{"formula": "BeOsW", "sg": "No. 46", "xc": "r2SCAN", "magnetization M [μB per atom]": 0.00}
{"formula": "LaHCl", "sg": "No. 166", "xc": "r2SCAN+rVV10", "magnetization M [μB per atom]": 0.00}
{"formula": "Th2PON", "sg": "No. 156", "xc": "HSE06", "magnetization M [μB per atom]": 0.00}
{"formula": "calcium magnesium silicide (CaMgSi)", "sg": "No. 62", "xc": "r2SCAN", "magnetization M [μB per atom]": 0.00}
{"formula": "Li2IrPt", "sg": "P-6m2", "xc": "r2SCAN", "magnetization M [μB per atom]": 0.00}
{"formula": "chromium germanium telluride (CrGeTe3)", "sg": "No. 148", "measured": "saturation moment per atom = 0.6 μB (layered van der Waals honeycomb, single crystal, 2 K, isothermal magnetization)", "xc": "r2SCAN+rVV10", "magnetization M [μB per atom]": 0.60}
{"formula": "nitrosyl fluoride (NOF)", "sg": "No. 31", "xc": "rev-vdW-DF2", "magnetization M [μB per atom]": 0.00}
{"formula": "IrBaSb", "sg": "No. 109", "xc": "r2SCAN", "magnetization M [μB per atom]": 0.00}